{"formula": "trigonal zirconium diselenide", "sg": "P3̄m1, No. 164", "case": "ε_[112̄0] = -4.5%, uniaxial", "xc": "GFN1-xTB (tight binding)", "remark": "doubtful: it relaxed to a cell whose proportions differ from the given one's by over 8%; without LO-TO splitting", "top zone-centre optical mode [cm^-1]": 205}
{"formula": "cubic iridium monosilicide", "sg": "P2₁3, No. 198", "case": "ε_[001] = -0.5%, uniaxial", "xc": "DFT-PBEsol", "remark": "without LO-TO splitting", "top zone-centre optical mode [cm^-1]": 363}
{"formula": "tetragonal Zn₄SSeTe₂", "sg": "P4̄2m, No. 111", "xc": "DFT-PBEsol", "remark": "without LO-TO splitting", "top zone-centre optical mode [cm^-1]": 268}
{"formula": "hexagonal Cu₃Sn", "sg": "P6₃/mmc, No. 194", "xc": "DFT-r2SCAN", "remark": "doubtful: the k-mesh, or the interpolation on it, may be too coarse; without LO-TO splitting", "top zone-centre optical mode [cm^-1]": 224}
{"formula": "zinc telluride", "xc": "DFT-r2SCAN", "remark": "without LO-TO splitting", "top zone-centre optical mode [cm^-1]": 176, "observed": "highest zone-centre phonon 177 cm⁻¹ (zinc blende, single crystal, 300 K, off-resonance Raman)"}
{"formula": "cubic Fe₂Co₂₁B₆", "sg": "Fm3̄m, No. 225", "xc": "MACE-MPA-0 (machine-learned potential)", "remark": "without LO-TO splitting", "top zone-centre optical mode [cm^-1]": 577}
{"formula": "trigonal ZrTa", "sg": "P3̄m1, No. 164", "xc": "PET-OMat-S (machine-learned potential)", "remark": "without LO-TO splitting", "top zone-centre optical mode [cm^-1]": 164}
{"formula": "tetragonal CsV₂P₂", "sg": "I4/mmm, No. 139", "xc": "MACE-MPA-0 (machine-learned potential)", "remark": "without LO-TO splitting", "top zone-centre optical mode [cm^-1]": 348}
{"formula": "trigonal ordered In₀.₅Ga₀.₅N", "sg": "P3m1, No. 156", "case": "under biaxial strain of +1% in the (0001) plane", "xc": "DFT-PBE", "remark": "without LO-TO splitting", "top zone-centre optical mode [cm^-1]": 610}
{"formula": "hexagonal Na₆PBi", "sg": "P6̄m2, No. 187", "case": "biaxially strained by +2.25% in the (0001) plane, cell otherwise fixed", "xc": "PET-OMAD-S (machine-learned potential)", "remark": "without LO-TO splitting", "top zone-centre optical mode [cm^-1]": 211}
{"formula": "rhombohedral lithium scandium tetrafluoride", "sg": "R3̄m, No. 166", "xc": "DFT-PBE", "remark": "without LO-TO splitting", "top zone-centre optical mode [cm^-1]": 490}
{"formula": "monoclinic ordered Ge₀.₂₅Si₀.₇₅O₂", "sg": "C2, No. 5", "case": "pressurized to 16 GPa", "xc": "DFT (LDA)", "remark": "without LO-TO splitting", "top zone-centre optical mode [cm^-1]": 1117}
{"formula": "L12 TiPt₃", "case": "biaxially strained by +2.4% in the (001) plane, cell otherwise fixed", "xc": "DFT-r2SCAN", "remark": "without LO-TO splitting", "top zone-centre optical mode [cm^-1]": 154}
{"formula": "HgZnS2", "sg": "P3m1", "xc": "rev-vdW-DF2", "remark": "without LO-TO splitting", "top zone-centre optical mode [cm^-1]": 314}
{"formula": "cubic MnFePtAl", "sg": "F4̄3m, No. 216", "xc": "MACE-MPA-0 (machine-learned potential)", "remark": "without LO-TO splitting", "top zone-centre optical mode [cm^-1]": 303}
{"formula": "Li2MnN2", "sg": "P-3m1", "case": "+1.5% uniaxial strain along [1-100]", "xc": "DFT-PBEsol", "remark": "without LO-TO splitting", "top zone-centre optical mode [cm^-1]": 668}
{"formula": "wurtzite cadmium telluride", "sg": "P6₃mc, No. 186", "xc": "PW91", "remark": "without LO-TO splitting", "top zone-centre optical mode [cm^-1]": 138, "observed": "CdTe (F-43m): highest zone-centre phonon 141 cm⁻¹ (Raman scattering)"}
{"formula": "gallium arsenide", "xc": "PET-OMAD-S (machine-learned potential)", "remark": "without LO-TO splitting", "top zone-centre optical mode [cm^-1]": 255, "observed": "highest zone-centre phonon 269.1 cm⁻¹ (polycrystal, 295 K, micro-Raman)"}
{"formula": "tetragonal AgCd₂OH₃", "sg": "P4/mmm, No. 123", "xc": "MACE-MPA-0 (machine-learned potential)", "remark": "without LO-TO splitting", "top zone-centre optical mode [cm^-1]": 753}
{"formula": "hexagonal MoSSe", "sg": "P6̄m2, No. 187", "case": "under biaxial strain of +0.75% in the (0001) plane", "xc": "GFN1-xTB (tight binding)", "remark": "doubtful: it relaxed to a cell whose proportions differ from the given one's by over 8%; without LO-TO splitting", "top zone-centre optical mode [cm^-1]": 385, "observed": "MoSSe (Janus 2H-type monolayer, P3m1): highest zone-centre phonon 444 cm⁻¹ (monolayer, 10 K, Raman)"}
{"formula": "SrCo2", "sg": "Fd-3m", "case": "on the lattice of SrRh2", "xc": "PET-OMat-S (machine-learned potential)", "remark": "without LO-TO splitting", "top zone-centre optical mode [cm^-1]": 166}
{"formula": "tetragonal TiTaC₂", "sg": "P4/mmm, No. 123", "case": "ε_[100] = -1%, uniaxial", "xc": "MACE-MPA-0 (machine-learned potential)", "remark": "without LO-TO splitting", "top zone-centre optical mode [cm^-1]": 588}
{"formula": "tetragonal Mg₂HfZrO₆", "sg": "P4/mmm, No. 123", "xc": "DFT-PBEsol", "remark": "without LO-TO splitting", "top zone-centre optical mode [cm^-1]": 858}
{"formula": "trigonal ordered Ga₀.₅Al₀.₅P", "sg": "P3m1, No. 156", "case": "ε_[0001] = +1.6%, uniaxial", "xc": "PET-MAD-S 1.6 (machine-learned potential)", "remark": "without LO-TO splitting", "top zone-centre optical mode [cm^-1]": 430}